Simulation summary

Q: What does r²SCAN give for the lithium ytterbium tungsten oxide LiYbW2O8 (P2/c)?
A: The formation energy from the elements is -2.7 eV atom⁻¹.

Q: What does r²SCAN+D3 give for Mg2Si (Fm-3m)?
A: The formation energy from the elements is -0.2 eV atom⁻¹.
Experimentally, it has a formation enthalpy of -67 kJ/mol.

Q: What does revTPSS give for akermanite dicalcium magnesium disilicate?
A: The formation energy from the elements is -3.0 eV atom⁻¹.
Experiment gives it a formation enthalpy of -3875.2 kJ/mol (298 K).

Task: estimate the DD-RSH-CAM with spin-orbit coupling result for pyrochlore Y2Ti2O7 (Fd-3m) (on the r2SCAN structure).
Answer: theoretical smallest direct gap 5.69 eV

Q: What does G0W0 from r²SCAN, plus r²SCAN's shift by spin-orbit coupling give for beta-RuP4 (P-1) (on the r2SCAN structure)?
A: The theoretical band gap is 1.6 eV.
In experiments on it, the band gap is 0.64 eV (h, triclinic, powder, 400 to 550 K, thermal gap, twice the resistivity activation energy, resistivity vs temperature).

Q: What does r²SCAN0 give for monticellite (CaMgSiO4) (Pnma)?
A: The length of lattice vector a is 11.054 Å, the b is 6.334 Å and the unit-cell edge length c is 4.788 Å.
Measurements on it find a = 11.11, b = 6.389, c = 4.828 Å (diffraction, on the paper's own axes).

Task: estimate the vdW-DF3-opt2 result for Ag7PbP3S12 (P2_1/c).
Answer: formation energy from the elements -0.2 eV atom⁻¹

Task: estimate the HSEsol result for barite-type potassium perchlorate (remark: of the electrons alone, at long wavelengths).
Answer: n 1.46 and birefringence Δn 0.00296
Experiment gives it a refractive index of 1.4737 (orthorhombic).